First-principles data

Q: What does MACE-MPA-0 (machine-learned potential) give for GeLu2TiO6 (space group R3, rhombohedral)?
A: The shear modulus (Hill average) is 49.24 GPa, the Young's modulus (Hill average) is 131.7 GPa, the elastic constant C11 is 196.4 GPa, the elastic constant C12 is 112.2 GPa, the elastic constant C13 is 103.7 GPa and the elastic constant C33 is 183.7 GPa.

Q: What does GGA-PBEsol give for iridium?
A: The density of states within about 0.4 eV of the Fermi level is 0.938 states/eV per atom, the Drude plasma energy (mean over directions) is 10.76 eV and the resistivity times mean free path, ρλ (mean over directions) is 3.654 10⁻¹⁶ Ω m².
Experiment gives Ir (Fm-3m) a product of resistivity and mean free path of 3.8 10⁻¹⁶ Ω m² (film, 295 K, by Fuchs' model, Fuchs-Sondheimer fit of resistivity against thickness).

Task: estimate the r²SCAN+rVV10 result for a freestanding sheet of WMoSe4 (space group Pmmn, orthorhombic) (1 layer).
Answer: electron affinity 3.82 eV

Task: estimate the AM05 result for In2GaSb3 (space group P3m1).
Answer: lowest optical phonon at the zone centre (negative if imaginary) 32.97 cm⁻¹

Q: What does PBE+D3(BJ) give for BeBrCl (space group Ima2, orthorhombic)?
A: The mean distance from Br to its 2 nearest neighbours is 2.189 Å.

Task: estimate the GGA-PBE result for gold(111) surface (space group Im-3m, cubic) (12.4 Å film).
Answer: work function 4.90 eV
As measured, Au (fcc, Fm-3m) has a work function of 5.31 eV ((111) face).

Task: estimate the GGA-PBEsol result for the (11-20) surface of Sn2Si3C4Ge (space group R3m) (5.1 Å film).
Answer: density of states within about 0.2 eV of the Fermi level 0.324 states/eV per atom

Q: What does r²SCAN give for Nb substituting for Hf in D023 HfAl3 (space group I4/mmm) (25% Nb)?
A: The lattice constant a is 3.949 Å, the lattice constant c is 16.96 Å, the mean distance from the doped site to its 12 nearest neighbours is 2.852 Å and the change in volume per atom is -1.783 %.

Task: estimate the r²SCAN result for HfZrH4 (space group Imma, orthorhombic).
Answer: formation energy -0.59 eV per atom

Task: estimate the revPBE+D3(BJ) result for the (110) surface of KNaGeF6 (space group F-43m) (8.8 Å film).
Answer: electron affinity 2.94 eV

Task: estimate the GGA-PBE result for B20 ruthenium monosilicide(001) surface (11.7 Å film) (remark: doubtful: it includes the strain energy of another functional's geometry).
Answer: surface energy 2.20 J/m²

Q: What does DFT-LDA give for the (100) surface of ZrO2 (space group P42/nmc) (9.0 Å film)?
A: The ionization energy is 5.46 eV.

Q: What does PW91 give for neutral V_Se (4-fold site) in a sheet of Bi2OSe2 (20-atom cell) (remark: doubtful)?
A: The electron affinity is 4.51 eV.

Task: estimate the GGA-PBE result for Ge2SbAuTe5(11-20) surface (space group P3m1, trigonal) (8.5 Å film).
Answer: work function 4.61 eV

Q: What does r²SCAN give for calcium dihydride(110) surface (space group Fm-3m, cubic) (17.1 Å film) (remark: doubtful: it includes the strain energy of another functional's geometry)?
A: The surface energy is 0.65 J/m².

Task: estimate the GGA-PBEsol result for neutral V_Se in a sheet of HfSSe (36-atom cell) (remark: doubtful).
Answer: work function 4.91 eV

Task: estimate the DFT-LDA result for lead(II) oxalate (space group P-1, triclinic).
Answer: volume 12.4 Å³ per atom

Task: estimate the PBE+D3(BJ) result for Al6P4SbAs (space group Cm, monoclinic) (remark: doubtful).
Answer: hole mass (harmonic mean over directions) 0.470 m_e

Q: What does r²SCAN+rVV10 give for PbSiSe3 (space group R3m, rhombohedral)?
A: The density of states within about 0.4 eV of the Fermi level is 0.163 states/eV per atom.

Task: estimate the r²SCAN+rVV10 result for gallium sesquioxide (space group Ia-3, cubic).
Answer: calculated widest gap near the Fermi level 3.269 eV and calculated gap between filled and empty levels 3.269 eV
In the lab, Ga2O3 (C2/m) shows a band gap of 4.8 eV.

Task: estimate the SCAN result for B1 lead monoselenide(001) surface (18.6 Å film).
Answer: electron affinity 3.65 eV
In experiments on PbSe (Fm-3m), the electron affinity is 4.2 eV.

Q: What does rev-vdW-DF2 give for TaVN2 (space group P-6, hexagonal)?
A: The density of states within about 0.4 eV of the Fermi level is 0.227 states/eV per atom.

Q: What does r²SCAN give for KNaBiNbO6 (space group F-43m, cubic)?
A: The volume is 13.3 Å³ per atom.

Q: What does SevenNet-0 (machine-learned potential) give for B2NAs (space group C2/m, monoclinic)?
A: The volume is 11.7 Å³ per atom.